3R-MoS2 (R3m) (+1.5% shear strain between [1-100] and [0001]) was studied in v2-sregTM, where its computed lowest direct bandgap equals 1.808 eV.

Within MACE-MPA-0 (machine-learned potential), InB$_{3}$AsSb$_{3}$ (No. 38) is found to have a ΔE$_{f}$ of 0.37 eV per atom.

LuYIn$_{6}$ (No. 123) was studied in PET-OMAD-S (machine-learned potential) (remark: without LO-TO splitting), where its highest phonon wavenumber at q = 0 (without LO–TO splitting) equals 160 cm^-1.

Within r2SCAN, In$_{7}$Pb$_{5}$ (No. 25) is found to have a theoretical density of 8.904 g cm⁻³, a mean distance to the closest neighbouring atom of 3.337 Å, an a-axis length of 3.341 Å, a cell length b of 10.48 Å, a unit cell dimension c of 9.803 Å and a mean Pb-site bond distance (CN = 12) of 3.466 Å.

AlGa$_{3}$S$_{4}$Cl$_{4}$ (No. 8) was studied in rVV10, where its computed band-gap energy equals 2.82 eV.

Within PBEsol, BaAgTeF (No. 129) (on the lattice of EuAgTeF) is found to have a single-crystal elastic constant C33 of 84.85 GPa, a single-crystal elastic constant C44 of 42.10 GPa, a Poisson's ratio from the Hill-averaged bulk and shear moduli of 0.344, a polycrystalline longitudinal sound velocity of 4.084 km/s, a polycrystalline shear wave velocity of 1.993 km/s and a Debye characteristic temperature from elastic data of 241.5 K.

VTi$_{2}$Si$_{3}$C$_{6}$ (No. 156) was studied in PBEsol, where its volume equals 11.3 Å3/atom.

PtZnPb$_{2}$O$_{6}$ (No. 146) (R3 order with 40% unlike pairs) was studied in MACE-MPA-0 (machine-learned potential), where its ΔE$_{f}$ equals -1.05 eV per atom.

hcp Hf (P63/mmc) was studied in LDA, where its frequency of the lowest Γ-point optical mode (negative values denote imaginary frequencies) equals 74.81 cm^-1.

Within HSE06, tetragonal SnAg2BeSe4 (I-4, no. 82) (remark: doubtful: it includes the strain energy of another functional's geometry) is found to have a ΔE$_{f}$ of -0.48 eV per atom.

As measured, CS14 (R-3m) has a volume of 25.30 Å³/atom (diffraction). CS14 (R-3m) was studied in PET-MAD-S 1.6+D3(BJ) (machine-learned potential), where its volume equals 25.7 Å3/atom.

Within PBEsol, Sc$_{3}$GaAl$_{3}$N$_{7}$ (No. 160) (+2% uniaxial strain along [1-100]) (remark: doubtful) is found to have an effective mass of electrons of 0.43 mₑ.

Co$_{2}$ZrSi$_{2}$ (No. 139) was studied in HSE06, where its N(E) within ~0.2 eV of E$_{F}$ equals 0.292 states/eV per atom, its Voigt–Reuss–Hill shear modulus equals 136.2 GPa, its VRH Young's modulus equals 334.8 GPa, its single-crystal elastic constant C11 equals 366.7 GPa, its single-crystal elastic constant C12 equals 129.5 GPa and its single-crystal elastic constant C13 equals 123.5 GPa.

Within SOGGA, HfZr$_{3}$Ti$_{3}$Sn (No. 156) is found to have a N(E) within ~0.4 eV of E$_{F}$ of 1.104 states/eV per atom.

Within rev-vdW-DF2, C$_{6}$H$_{5}$NO$_{3}$ (No. 11) (at 1 GPa) is found to have a directionally averaged hole effective mass (harmonic mean) of 2.491 mₑ.

FePt$_{3}$Cd$_{2}$ (No. 123) was studied in PBEsol (remark: without LO-TO splitting), where its highest phonon wavenumber at q = 0 (without LO–TO splitting) equals 254 cm^-1.